First-principles data

Compound & Symmetry & Case & Theory & Atomic volume [Å³/atom] & experiment \\
\hline
SiGe & P3m1 & - & PET-OMAD-S (machine-learned potential) & 21.2 & - \\
ZrTe & P-6m2 & +1.2% uniaxial strain along [0001] & r²SCAN & 24.3 & unstrained ZrTe (P-6m2): volume 23.63 Å³/atom (diffraction) \\
trigonal GaB$_{2}$N$_{2}$P & P3m1 & - & LAK & 10.0 & - \\
defect chalcopyrite ZnGa2Te4 & I-4 & - & PET-OMAD-S (machine-learned potential) & 29.5 & - \\
rhombohedral AlBAs$_{2}$ & R3m & under biaxial strain of +1.6% in the (0001) plane & MACE-MPA-0 (machine-learned potential) & 19.4 & - \\
ZrSiO & P4/nmm & - & GGA-PBEsol & 13.0 & - \\
L12 Pt$_{3}$Sn & Pm-3m & pressure: 12 GPa & SCAN & 15.1 & Pt3Sn (Pm-3m) at ambient pressure: volume 16.00 Å³/atom (diffraction) \\
tetragonal HfRuPdSi$_{2}$ & I-4m2 & - & GGA-PBEsol & 15.1 & - \\